{"formula": "MgSnN2", "sg": "R3m", "xc": "PBEsol", "volume [Å³/atom]": 14.1}
{"formula": "CdHgTe2", "sg": "P-4m2", "case": "(100) biaxial strain, ε = +2%", "xc": "SevenNet-0+D3(BJ) (machine-learned potential)", "volume [Å³/atom]": 35.5}
{"formula": "MgHg3S2Te2", "sg": "P3m1", "xc": "PBE+D3(BJ)", "volume [Å³/atom]": 29.6}
{"formula": "AgBi2", "sg": "P6/mmm", "xc": "PBE", "lattice constant a [Å]": 5.556, "lattice constant c [Å]": 3.226, "density [g/cm³]": 10.12, "mean distance to the nearest neighbour [Å]": 3.214}
{"formula": "PdCoOTe", "sg": "R3m", "xc": "PBE", "magnetic moment [μB/atom]": 0.60}
{"formula": "NiHgGe4", "sg": "P4/mmm", "case": "under 6 GPa pressure", "xc": "PBE", "volume [Å³/atom]": 18.6}
{"formula": "MnFe3", "sg": "Pm-3m", "xc": "PBEsol", "remark": "doubtful", "volume [Å³/atom]": 10.5}
{"formula": "Sb4S3Se3", "case": "2D slab, +1% in-plane biaxial strain", "xc": "LDA", "remark": "doubtful", "ionization potential [eV]": 5.64}
{"formula": "NiZnGa2", "sg": "P-3m1", "xc": "r2SCAN", "density of states at the Fermi level [states/eV per atom]": 0.476, "mean Fermi velocity [10⁵ m/s]": 8.435}
{"formula": "ZrPtSe4", "sg": "P2/m", "xc": "rev-vdW-DF2", "formation energy [eV/atom]": -0.78}
{"formula": "CaSrZr2O6", "sg": "Amm2", "xc": "rigid-ion Morse (force field)", "remark": "without LO-TO splitting", "highest zone-center phonon [cm-1]": 909}
{"formula": "W4Hf3Si5", "sg": "Cm", "case": "(001) biaxial strain, ε = -1.5%", "xc": "PBE", "volume [Å³/atom]": 16.5}
{"formula": "HfTiO4", "sg": "P-4m2", "case": "at 6 GPa", "xc": "r2SCAN", "lattice constant a [Å]": 3.452, "lattice constant c [Å]": 5.078, "density [g/cm³]": 7.967, "mean distance to the nearest neighbour [Å]": 1.972, "shortest distance from Hf to its first shell of neighbours [Å]": 1.995, "longest distance from Hf to its first shell of neighbours [Å]": 1.995, "experiment": "HfTiO4 (Pbcn) at ambient pressure: density = 7.21 g/cm³"}
{"formula": "Ti3IrSi4", "sg": "Pm", "case": "(001) biaxial strain, ε = +0.8%", "xc": "PBEsol", "volume [Å³/atom]": 14.2}
{"formula": "KLaTi2O6", "sg": "P4/mmm", "case": "(001)-plane biaxial strain: +2.4%, cell clamped out of plane", "xc": "PET-OMat-S+D3(BJ) (machine-learned potential)", "energy relative to the unstrained cell [meV/atom]": 16.41, "mean in-plane stress, positive in tension [GPa]": 8.591}
{"formula": "InGaO3", "sg": "R-3", "case": "(0001) biaxial strain, ε = +2.4%", "xc": "GW (G0W0@PBE)", "computed band gap [eV]": 2.60, "experiment": "unstrained InGaO3 (β-Ga2O3 type, C2/m): band gap = 3.3 eV (approximate)"}
{"formula": "half-Heusler MnPtSn", "sg": "F-43m", "xc": "r2SCAN", "magnetic moment [μB/atom]": 1.32, "experiment": "net moment = 1.14 μB/atom"}
{"formula": "WMoTe4", "case": "2D slab", "xc": "PBE", "electron affinity [eV]": 3.55}
{"formula": "Ga3AlO6", "sg": "R3", "case": "+3% biaxial strain in the (0001) plane, other dimensions held", "xc": "LDA", "electron effective mass [m_e]": 0.22}
{"formula": "KCd4La", "sg": "F-43m", "xc": "PBEsol", "density [g/cm³]": 6.684, "mean distance to the nearest neighbour [Å]": 3.187, "lattice constant a [Å]": 8.544, "mean distance from the K site to its 16 nearest neighbours [Å]": 3.582}
{"formula": "InAlPAs", "sg": "R3m", "xc": "LDA", "computed smallest direct gap [eV]": 0.809}
{"formula": "δ-AuSn", "sg": "P63/mmc", "case": "at 2 GPa", "xc": "PBEsol", "density of states within about 0.2 eV of the Fermi level [states/eV per atom]": 0.314, "mean Fermi velocity [10⁵ m/s]": 11.39, "Drude plasma energy (mean over directions) [eV]": 7.440, "Drude plasma energy (in the basal plane) [eV]": 7.663, "Drude plasma energy (along c) [eV]": 6.972, "resistivity times mean free path, ρλ (mean over directions) [10⁻¹⁶ Ω m²]": 10.74}
{"formula": "BaZn4Si3", "sg": "P4/mmm", "xc": "LDA", "remark": "doubtful: it includes the strain energy of another functional's geometry", "formation energy [eV/atom]": -0.18}
{"formula": "Sr3CoTaO7", "sg": "Aea2", "xc": "PBE+U", "lattice constant a [Å]": 5.588, "lattice constant b [Å]": 5.588, "lattice constant c [Å]": 21.59}